DFT results

Q: What does DFT (PBE) give for HfSiO4(100) [I-4m2] (3.7 Å thin film)?
A: The electron affinity is 3.6 eV.

Q: What does DFT (PBEsol) give for a neutral oxygen vacancy defect in tetragonal GeO2 (24-site supercell)?
A: The computed largest energy gap near the Fermi level is 1.353 eV and the computed energy of the lowest unoccupied state relative to the highest occupied state is 1.353 eV.
In the lab, undoped GeO2 (rutile, P42/mnm) shows a band gap of 4.68 eV (10 K, optical absorption).

Q: What does DFT (PBE) give for TaVC2 [P4/mmm]?
A: The density of electronic states g(E) within roughly 0.4 eV on either side of the Fermi level is 0.498 states/eV per atom.

Q: What does r2SCAN meta-GGA give for Zn4SnSiO8 [F-43m]?
A: The volume is 11 Å3/atom.